Calculated properties

At the r2SCAN level, Co2CrRh [I-4m2, no. 119] shows a shear modulus of 105 GPa, a Young's modulus of 261 GPa, a Poisson ratio of 0.25, a density of 9.25 g/cm³, a hydrostatic bulk modulus of 175 GPa and a universal anisotropy index of 0.95.
At the r2SCAN level, AuGe2LaPd [P4/nmm, no. 129] shows a shear modulus of 42.1 GPa, a Young's modulus of 112 GPa, a Poisson ratio of 0.33, a density of 9.69 g/cm³, a hydrostatic bulk modulus of 111 GPa and a universal anisotropy index of 0.38.
According to r2SCAN, EuVO4 [I41/amd] has a shear modulus of 45.9 GPa, a Young's modulus of 123 GPa, a Poisson ratio of 0.34, a density of 5.31 g/cm³, a hydrostatic bulk modulus of 121 GPa and a universal anisotropy index of 3.3. In experiments on it, the bulk modulus is 119 GPa (powder, high-pressure X-ray diffraction in methanol-ethanol-water).
At the r2SCAN level, La3Mg3IrPd2 [P-62m] shows a shear modulus of 21.2 GPa, a Young's modulus of 57.6 GPa, a Poisson ratio of 0.36, a density of 6.98 g/cm³, a hydrostatic bulk modulus of 66.8 GPa and a universal anisotropy index of 0.52.
According to r2SCAN, As4Ni4Ti3 [I-42m, no. 121] has a shear modulus of 74.1 GPa, a Young's modulus of 190 GPa, a Poisson ratio of 0.28, a density of 6.56 g/cm³, a hydrostatic bulk modulus of 144 GPa and a universal anisotropy index of 0.12.
According to r2SCAN, AuCu3-type Sn3U has a shear modulus of 30.2 GPa, a Young's modulus of 78.4 GPa, a Poisson ratio of 0.30, a density of 9.67 g/cm³, a hydrostatic bulk modulus of 64.8 GPa and a universal anisotropy index of 0.24. In experiments on Sn3U (Pm-3m), the density is 9.95 g/cm³ (L12).
According to r2SCAN, GePtSc2 [P21/m, no. 11] has a shear modulus of 55.9 GPa, a Young's modulus of 144 GPa, a Poisson ratio of 0.29, a density of 7.78 g/cm³, a hydrostatic bulk modulus of 109 GPa and a universal anisotropy index of 0.80.
According to r2SCAN, LaPt2Si [Cmcm] has a shear modulus of 30.3 GPa, a Young's modulus of 84.4 GPa, a Poisson ratio of 0.39, a density of 11.6 g/cm³, a hydrostatic bulk modulus of 133 GPa and a universal anisotropy index of 0.93.